| Formula | Space group | System | Method | Remark | Result | measured |
|---|---|---|---|---|---|---|
| L12 TiCo3 | Pm-3m | - | AM05 | - | volume 11.1 Å³ per atom | volume 11.80 Å³/atom (diffraction) |
| α-quartz SiO2 | P3121 | +1.5% biaxial strain in the (0001) plane, other dimensions held | DFT-r2SCAN | - | mean electron mass 0.50 electron masses | SiO2 (amorphous): electron mass 0.5 m_e (film, tunnelling effective mass, thermally grown thin oxide, Fowler-Nordheim tunnelling) |
| InSbSe2Te | R3m | - | PET-OMat-S+D3(BJ) (machine-learned potential) | - | shear modulus (Hill average) 13.50 GPa; Young's modulus (Hill average) 36.30 GPa; elastic constant C11 75.50 GPa; elastic constant C12 37.78 GPa; elastic constant C13 27.23 GPa; elastic constant C33 39.86 GPa | - |
| VCr3Si4 | R3 | +1.6% biaxial strain in the (0001) plane | PW91 | - | density of states within about 0.2 eV of the Fermi level 0.971 states/eV per atom; energy relative to the unstrained cell 6.784 meV/atom; mean in-plane stress, positive in tension 5.556 GPa | - |
| Cu4PdNiSn2 | Pmm2 | -3% biaxial strain in the (001) plane | DFT-PBEsol | - | strain normal to the (001) plane 4.094 % | - |
| MoSi2-type Hf2Cu | - | +1.6% biaxial strain in the (001) plane, other dimensions held | DFT-PBEsol | without LO-TO splitting | top optical phonon 155 cm⁻¹ | - |
| trigonal ordered AlAs0.5Sb0.5 | P3m1 | +2% biaxial strain in the (0001) plane | PET-OMAD-S (machine-learned potential) | - | energy relative to the unstrained cell 7.685 meV/atom; mean in-plane stress, positive in tension 2.314 GPa | - |
| Re5FeSn2 | Amm2 | at 15 GPa | DFT-PBE | - | net moment 0.24 μB per atom | - |